Na2Li2Cd2Se3S [C2] was studied in DFT-r2SCAN, where its formation enthalpy equals -1.05 eV/atom. Within DFT-r2SCAN, CdZn4O5 [R3m] (+1% biaxial strain in the (0001) plane) is found to have a calculated direct gap E_g,dir of 0.615 eV. Within DFT-PBEsol, Cs2Rb2BeAs2 [R-3m, #166] is found to have a bulk modulus B_0 of 15 GPa. Within DFT-r2SCAN, SnSi4C3Ge2 [Cm] is found to have a volume of 15.0 Å^3/atom. Within DFT (LDA), TiSnS3Se [Pm, #6] (at 8 GPa) is found to have a near-Fermi-level density of states (DOS, window half-width ≈ 0.2 eV) of 0.260 states/eV per atom. Within PET-OMat-S+D3(BJ) (machine-learned potential), MgZn2SSe2 [Cmc21] is found to have a bulk modulus B_0 of 61 GPa. Mg2CdZnTe4 [Cm, #8] was studied in DD-RSH-CAM, where its calculated band gap equals 2.75 eV. cadmium carbodiimide [R-3m, #166] (+1.6% biaxial strain in the (11-20) plane) was studied in DFT-HSE06, where its volume equals 13.6 Å^3/atom. As measured, unstrained CdCN2 (R-3m) has a volume of 13.10 Å³/atom (diffraction). CdIr2Sn2 [P-3m1, #164] (+3% biaxial strain in the (0001) plane, other dimensions held) was studied in DFT-HSE06, where its calculated band gap equals 0.00 eV. Within DFT-HSE06, MgTiIrGa [F-43m, #216] is found to have a calculated band gap of 1.65 eV. Cu2Te2S [C2/m] was studied in DFT-PBEsol, where its volume equals 21.9 Å^3/atom. Mg10GdY [C2/m] was studied in DFT-r2SCAN, where its formation enthalpy equals -0.05 eV/atom.